Calculated properties

[r²SCAN+rVV10] 2H-MoTe2 (space group P63/mmc), at 2 GPa: lattice constant a = 3.515 Å, lattice constant c = 13.79 Å, density = 7.903 g/cm³, mean distance to the nearest neighbour = 2.713 Å, shortest distance from Te to its first shell of neighbours = 2.713 Å, longest distance from Te to its first shell of neighbours = 2.713 Å; vs measured: MoTe2 (hexagonal, P63/mmc) at ambient pressure: density 7.7 g/cm³ (298 K); MoTe2 (P63/mmc) at ambient pressure: a = 3.52, c = 13.91 Å (single crystal, 100 K, single-crystal X-ray diffraction)
[HSE06 hybrid DFT] TlCu3S2 (space group No. 12): lattice constant a = 14.66 Å, lattice constant b = 3.886 Å, lattice constant c = 8.420 Å, density = 6.851 g/cm³, mean distance to the nearest neighbour = 2.443 Å, β of the conventional cell = 111.9 °; vs measured: a = 14.63, b = 3.863, c = 8.298 Å (experimental cell quoted from ICSD 23290, on the paper's own axes)
[r²SCAN+D3(BJ)] HfTiSe2Te2 (space group No. 6), ε_biax = +1% in the (100) plane: lattice constant a = 6.420 Å, lattice constant b = 3.795 Å, lattice constant c = 6.572 Å, density = 6.633 g/cm³, mean distance to the nearest neighbour = 2.661 Å, shortest distance from Te to its first shell of neighbours = 2.800 Å
[DFT (PBEsol)] PdSnSe2 (space group No. 166): lattice constant a = 3.929 Å, lattice constant c = 18.63 Å, density = 7.661 g/cm³, mean distance to the nearest neighbour = 2.692 Å
[r²SCAN+D3(BJ)] Te2Se (space group No. 160): lattice constant a = 4.063 Å, lattice constant c = 19.40 Å, density = 6.001 g/cm³, mean distance to the nearest neighbour = 2.895 Å, shortest distance from Te to another atom = 2.841 Å
[r2SCAN meta-GGA] Mn2Ge (space group No. 194): lattice constant a = 4.246 Å, lattice constant c = 5.284 Å, density = 7.346 g/cm³, mean distance to the nearest neighbour = 2.515 Å, shortest distance from Ge to its first shell of neighbours = 2.452 Å, longest distance from Ge to its first shell of neighbours = 2.785 Å
[r2SCAN meta-GGA] HfTi2V6Mn3 (space group No. 71): lattice constant a = 4.207 Å, lattice constant b = 8.710 Å, lattice constant c = 8.912 Å, density = 7.574 g/cm³, mean distance to the nearest neighbour = 2.501 Å, shortest distance from Ti to its first shell of neighbours = 2.559 Å
[r2SCAN meta-GGA] RbKMg2Sb2 (space group No. 99): lattice constant a = 4.853 Å, lattice constant c = 8.450 Å, density = 3.476 g/cm³, mean distance to the nearest neighbour = 3.176 Å
[r2SCAN meta-GGA] In5Ga2AsSb6 (space group R3m): lattice constant a = 4.508 Å, lattice constant c = 77.39 Å, density = 5.556 g/cm³, mean distance to the nearest neighbour = 2.720 Å
[r²SCAN+rVV10] TaB2F8 (space group No. 12) (remark: doubtful: two programs disagree under rVV10): lattice constant a = 11.68 Å
[r2SCAN meta-GGA] TaNi2Al (space group No. 225): lattice constant a = 5.935 Å, density = 10.34 g/cm³, mean distance to the nearest neighbour = 2.570 Å, shortest distance from Al to its first shell of neighbours = 2.570 Å, longest distance from Al to its first shell of neighbours = 2.570 Å; vs measured: a = 5.949 Å (Cu2MnAl type)
[r2SCAN meta-GGA] MgCdSSe (space group No. 25): lattice constant a = 4.173 Å, lattice constant b = 4.193 Å, lattice constant c = 5.868 Å, density = 4.007 g/cm³, mean distance to the nearest neighbour = 2.512 Å
[r2SCAN meta-GGA] ScInAlN3 (space group No. 156), at 2 GPa: lattice constant a = 3.120 Å, lattice constant c = 7.623 Å, density = 5.913 g/cm³, mean distance to the nearest neighbour = 2.171 Å, shortest distance from In to its first shell of neighbours = 2.270 Å, longest distance from In to its first shell of neighbours = 2.304 Å
[r²SCAN+D3(BJ)] CuSiSO2 (space group Pmc21), at 4 GPa: lattice constant a = 2.902 Å, lattice constant c = 7.662 Å, density = 3.999 g/cm³, mean distance to the nearest neighbour = 1.797 Å, shortest distance from O to its first shell of neighbours = 1.595 Å, longest distance from O to its first shell of neighbours = 1.659 Å
[HSE06 hybrid DFT] RhAsSe (space group P213), at 10 GPa: lattice constant a = 5.819 Å, density = 8.659 g/cm³, mean distance to the nearest neighbour = 2.391 Å; vs measured: RhAsSe (pyrite-type derivative) at ambient pressure: density 8.16 g/cm³ (298 K, X-ray density)
[r2SCAN meta-GGA] Ba2OTe (space group No. 129): lattice constant a = 5.070 Å, lattice constant c = 10.06 Å, density = 5.373 g/cm³, mean distance to the nearest neighbour = 2.795 Å; vs measured: a = 5.034, c = 9.944 Å (200 K, diffraction)
[r2SCAN meta-GGA] InGeTe2 (space group No. 166), uniaxial strain ε = +1% along [1-100]: lattice constant a = 4.338 Å, lattice constant c = 21.07 Å, density = 6.462 g/cm³, mean distance to the nearest neighbour = 3.026 Å, shortest distance from Te to its first shell of neighbours = 3.002 Å, longest distance from Te to its first shell of neighbours = 3.112 Å
[r2SCAN meta-GGA] Be2Al2Si2P5N (space group No. 1), uniaxial strain ε = -2.4% along [100]: lattice constant a = 6.018 Å, lattice constant b = 6.167 Å, lattice constant c = 6.768 Å, density = 2.608 g/cm³, mean distance to the nearest neighbour = 2.032 Å, shortest distance from N to its first shell of neighbours = 1.851 Å
[r²SCAN+D3(BJ)] InGaS3 (space group No. 36): lattice constant a = 3.762 Å, lattice constant b = 19.23 Å, lattice constant c = 6.154 Å, density = 4.188 g/cm³, mean distance to the nearest neighbour = 2.327 Å, shortest distance from Ga to its first shell of neighbours = 2.230 Å; vs measured: a = 3.811, b = 19.06, c = 6.194 Å (on the paper's own axes)
[r²SCAN+D3(BJ)] NS2O (space group P-1) (remark: doubtful): lattice constant a = 4.097 Å
[r²SCAN+D3(BJ)] In3GaSe2S2 (space group No. 160), at 4.5 GPa: lattice constant a = 3.780 Å, lattice constant c = 46.46 Å, density = 5.514 g/cm³, mean distance to the nearest neighbour = 2.499 Å, shortest distance from Ga to its first shell of neighbours = 2.448 Å, longest distance from Ga to its first shell of neighbours = 2.565 Å
[r2SCAN meta-GGA] BaMg2N2 (space group P-3m1), at 12 GPa: lattice constant a = 3.535 Å, lattice constant c = 6.523 Å, density = 5.033 g/cm³, mean distance to the nearest neighbour = 2.249 Å, shortest distance from Mg to its first shell of neighbours = 2.111 Å, longest distance from Mg to its first shell of neighbours = 2.155 Å
[r2SCAN meta-GGA] Cd2MgHg2ZnS6 (space group No. 8), ε_biax = -1% in the (001) plane: lattice constant a = 14.98 Å, lattice constant b = 4.038 Å, lattice constant c = 9.812 Å, density = 5.264 g/cm³, mean distance to the nearest neighbour = 2.448 Å, shortest distance from Hg to its first shell of neighbours = 2.523 Å
[r2SCAN meta-GGA] Zr3NiO (space group Cmcm): lattice constant a = 3.336 Å, lattice constant b = 10.95 Å, lattice constant c = 8.785 Å, density = 7.214 g/cm³, mean distance to the nearest neighbour = 2.366 Å, shortest distance from Ni to its first shell of neighbours = 2.649 Å